Calculated properties

Formula & Space group & System & Functional & Remark & Result & observed \\
\hline
Ba$_4$Mg & I4/mmm, no. 139 & - & r²SCAN & - & volume 57.3 Å³/atom & - \\
ZrCl$_3$ & Pnna, no. 52 & - & r2SCAN+rVV10 & - & formation energy -2.08 eV/atom & ZrCl3 (phase not stated): formation enthalpy = -170.7 kcal/mol, or -1.851 eV/atom (298 K) \\
LiMnF$_4$ & P2$_1$/c, no. 14 & double counting: following, kelvin: 600 & PBEsol+DMFT at 600 K & - & magnetic ions' share of the states at the poorer edge of the gap by DMFT, taken as 0 if there is no gap or a wide band sets it 79 % & - \\
Ca$_2$NI & P6$_3$/mmc, no. 194 & - & r2SCANh & - & net magnetic moment 0.00 μB/atom & - \\
CsCl-type RhBe & - & - & PBE & - & shear modulus 105 GPa; Young's modulus 270 GPa & - \\
Ba$_4$Bi$_2$O & I4mm, no. 107 & - & HSE06 & - & calculated least direct gap 1.07 eV & - \\
Ni$_3$SnN & Pm-3m, no. 221 & - & r2SCAN+rVV10 & - & density 8.96 g/cm³; cohesive energy 4.65 eV/atom; states at Fermi level 0.714 per eV per atom & - \\
NiPuCl$_6$ & R-3, no. 148 & - & r2SCAN+U & - & bulk modulus 26 GPa & - \\
NaLi$_5$O$_3$ & Imm2, no. 44 & - & r²SCAN & - & volume 9.2 Å³/atom & - \\
NaTaCl$_6$ & P312, no. 149 & - & r²SCAN & - & volume 26.8 Å³/atom & NaTaCl6 (P21/c): volume = 26.33 Å³/atom (diffraction) \\
BaCu2O2 & P-3m1 & - & r²SCAN & - & formation energy -1.32 eV/atom & - \\
botallackite (Cu$_2$(OH)$_3$Cl) & - & - & HSE06 & - & calculated band gap 3.54 eV & - \\
LiNiSi$_2$O$_6$ & C2/c, no. 15 & - & r2SCAN+U & - & density 3.67 g/cm³; energy above competing phases 62 meV/atom & - \\
VTc$_3$Ru$_2$Rh$_2$ & Pmm2, no. 25 & - & r²SCAN & - & shear modulus 152 GPa; Young's modulus 391 GPa & - \\
NaAl$_3$Sb$_2$Se$_2$ & P-4m2, no. 115 & - & r2SCAN+rVV10 & - & formation energy -0.65 eV/atom & - \\
Pr$_3$CBr$_5$ & P-1, no. 2 & - & r2SCAN+rVV10 & 4f levels left out & calculated band gap 0.55 eV & - \\
Ba3Ir2O9 & R-3m & - & r2SCAN+rVV10 & - & formation energy -1.97 eV/atom & - \\
Lu2ZnGeO6 & P21/c & - & r²SCAN & - & bulk modulus 194 GPa & - \\
Li$_6$Mn$_5$O$_{12}$ & C2, no. 5 & - & r2SCAN+U & - & formation energy -2.10 eV/atom & - \\
TlCaHfF$_7$ & Cmcm, no. 63 & - & r2SCAN0 & - & formation energy -3.83 eV/atom & - \\
MnTcI6 & R3 & double counting: following, kelvin: 600 & PBEsol+DMFT at 600 K & - & magnetic ions' share of the states at the poorer edge of that gap 27 % & - \\
LiNbOsSi & F-43m & - & PBE & - & calculated least direct gap 1.40 eV & - \\
Mn4GeAs3 & Pmm2 & - & r²SCAN & - & net magnetic moment 1.74 μB/atom & - \\
KOH·5H$_2$O & P1, no. 1 & - & r2SCAN+rVV10 & - & density 1.69 g/cm³; energy above competing phases 25 meV/atom; cohesive energy 3.57 eV/atom & - \\
BaCd$_2$Tl$_2$ & I4/mmm, no. 139 & - & r²SCAN & - & net magnetic moment 0.00 μB/atom & - \\
TiTa$_3$C$_4$ & I4/mmm, no. 139 & - & r²SCAN & - & density 12.19 g/cm³; cohesive energy 8.19 eV/atom; states at Fermi level 0.30 per eV per atom & - \\
FeGa2Ge & P42/mnm & - & r²SCAN & - & volume 15.8 Å³/atom & - \\
TiTaC$_2$ & R-3m, no. 166 & - & PBE & - & density 9.80 g/cm³; energy above competing phases -58 meV/atom; cohesive energy 8.06 eV/atom; states at Fermi level 0.30 per eV per atom & - \\
Ba$_3$SiTeS$_4$ & I4/mcm, no. 140 & - & HSEsol & - & net magnetic moment 0.00 μB/atom & - \\
Ba2RhNbO6 & Cmcm & start: r²SCAN & GW (G0W0 from r2SCAN) & - & calculated band gap 1.27 eV & - \\
CsCrCl$_3$ & Pm-3m, no. 221 & - & PBE & - & formation energy -1.43 eV/atom & - \\
Ni2In-type BaF$_2$ & - & - & PBE0 & - & formation energy -3.94 eV/atom & BaF2 (Fm-3m): formation enthalpy = -286.9 kcal/mol (single crystal, 298 K) \\